Calculations on Ag3Cu3Sn2 (R-3m) with DFT-PBE yield a density of states N(E) averaged over approximately E$_{F}$ ± 0.2 eV of 0.246 states/eV per atom.

As measured, unstrained Ta2O5 (Amm2) has a band gap of 4.0 eV (powder, diffuse reflectance). Calculations on Ta2O5 (Cmmm) (-0.5% biaxial strain in the (010) plane) with HSE06@PBE yield a computed band-gap energy of 4.05 eV.

Calculations on TaWS$_{3}$Se (P3m1, no. 156) with rev-vdW-DF2 yield a formation energy from the elements of -0.97 eV/atom.

Calculations on ordered Sc$_{0.6}$Ga$_{0.4}$N (I4/mmm, no. 139) (+2.4% biaxial strain in the (001) plane) with PET-OMat-S+D3(BJ) (machine-learned potential) yield an energy relative to the unstrained structure of 13.36 meV atom⁻¹ and an average in-plane stress (tensile positive) of 7.848 GPa.

Experimentally, unstrained Al2O3 (hR10, R-3c) has a band gap of 8.7 eV (ceramic, >99% purity). With GW (G0W0 from PBE), we obtain for aluminium oxide (R$\bar{3}$, no. 148) (+2% uniaxial strain along [0001]) a computed band-gap energy of 8.47 eV.

With DFT (r2SCAN), we obtain for MgCdZnSe$_{3}$ (P3m1, no. 156) a volume per atom of 25.9 Å3/atom.

When Si (Ia-3) is measured, the volume is 18.26 Å³/atom (diffraction). Calculations on Si (Ia-3) with DFT-PBEsol yield a volume per atom of 18.0 Å3/atom.

Calculations on Y2SeTe2 (P-6m2) with DFT-PBE yield a volume per atom of 36.1 Å3/atom.

Calculations on Al$_{2}$NAs (P$\bar{4}$m2, no. 115) with LAK yield a computed band-gap energy of 0.00 eV.

Calculations on GeSn$_{2}$N$_{4}$ (P2$_{1}$/m, no. 11) (+1.5% uniaxial strain along [001]) with DFT (r2SCAN) yield a computed min. direct gap of 0.925 eV.

Calculations on Li$_{2}$Al$_{2}$SiGe$_{3}$O$_{12}$ (P1, no. 1) (-1.6% uniaxial strain along [100]) with DFT-PBE yield a longest Ge bond length in the first coordination shell of 1.790 angstrom and an average lateral strain of 0.491 %.

With EAM (force field), we obtain for FeCo$_{3}$ (Pmmm, no. 47) (+1% uniaxial strain along [010]) an energy relative to the unstrained structure of 0.222 meV atom⁻¹ and a uniaxial tensile stress (negative in compression) of 0.760 GPa.

With DFT-PBE, we obtain for a sheet of Hf6S10TeSe (+1% biaxial strain in its plane) a nearest-neighbor distance averaged over all atoms of 2.579 angstrom, a thickness between the outermost atoms of 3.372 angstrom, a shortest center-to-vertex distance in the Te coordination polyhedron of 2.910 angstrom and a longest Te bond length in the first coordination shell of 2.924 angstrom.

Calculations on ordered AlP$_{0.5}$As$_{0.5}$ (R3m, no. 160) with DFT (r2SCAN) (remark: without LO-TO splitting) yield a highest optical phonon frequency at Γ of 421 cm^-1.

With optB86b-vdW, we obtain for Ge2Si5C5 (P3m1) (at 1 GPa) a density of states N(E) averaged over approximately E$_{F}$ ± 0.4 eV of 0.209 states/eV per atom.

Calculations on GeSiO4 (P-3m1) (at 4 GPa) with rigid-ion Morse (force field) yield a volume per atom of 18.3 Å3/atom.

Calculations on Al3As2Sb (P3m1) with DFT-PBEsol (remark: without LO-TO splitting) yield a highest optical phonon frequency at Γ of 368 cm^-1.

With MS2, we obtain for NaLiGa$_{2}$Te$_{4}$ (P$\bar{4}$2c, no. 112) (remark: doubtful: it includes the strain energy of another functional's geometry) an energy relative to the I$\bar{4}$ ordering of 18.96 meV atom⁻¹.

Calculations on Hf2NbTiO8 (P-42m) (-0.75% biaxial strain in the (001) plane) with DFT-PBEsol (remark: doubtful: the run may have ended in a false, metastable or unconverged electronic or spin state) yield a magnetic moment of 0.00 μ_B/atom.

In experiments on Si0.5Ge0.5 (alloy, amorphous), the optical gap is 1.45 eV (film, hydrogenated a-Si,Ge:H, about 50 at.% Ge, glow discharge, Tauc plot). With DFT (r2SCAN), we obtain for ordered Si$_{0.5}$Ge$_{0.5}$ (P3m1, no. 156) (-1% biaxial strain in the (10-10) plane) a computed band-gap energy of 0.55 eV.

When FeTiO3 (R-3) is measured, the volume is 10.53 Å³/atom (diffraction). Calculations on ferrous titanate (R3c, no. 161) with DFT-PBE yield a volume per atom of 10.5 Å3/atom.

Calculations on a sheet of indium oxide chloride with DFT (r2SCAN) yield an IP of 8.02 eV.

In the lab, unstrained WSe2 (P63/mmc) shows a volume of 20.26 Å³/atom (diffraction). With GFN1-xTB (tight binding), we obtain for 2H-tungsten(IV) selenide (+2.4% biaxial strain in the (0001) plane) a volume per atom of 19.6 Å3/atom.

With PBEsol0, we obtain for In$_{4}$AlNP$_{4}$ (R3m, no. 160) (on the lattice of Ga4AlNP4) a computed band-gap energy of 1.02 eV.